r2SCANh run on orthorhombic InVO4 in Cmcm finished: calculated bandgap = 4.55 eV
B3LYP run on naquite (FeSi) finished: formation energy from the elements = 0.07 eV atom⁻¹; vs measured: formation enthalpy -80.33 kJ/mol (298 K)
MS2 run on tetragonal KCuF3 in I4/mcm (remark: in its own antiferromagnetic order) finished: net magnetic moment μ = 0.00 μB/atom
optB86b-vdW run on monoclinic K2CuGa3Se6 in C2/c finished: formation energy from the elements = -0.81 eV atom⁻¹
rVV10 run on aragonite-type PbCO3 finished: calculated bandgap = 3.22 eV; vs measured: band gap 4.4 eV
HSEsol run on orthorhombic SmBiW2O9 in Pnma finished: average volume per atom = 13.8 Å³/atom; vs measured: volume 14.09 Å³/atom (293 K, diffraction)
rVV10 run on orthorhombic PbAlO(BO3) in Pnma finished: average volume per atom = 11.8 Å³/atom; vs measured: volume 11.33 Å³/atom (diffraction)
revPBE+D3 run on monoclinic In6S7 in P21/m finished: calculated smallest direct gap = 0.16 eV; vs measured: band gap 0.93 eV (optical band-edge spectroscopy)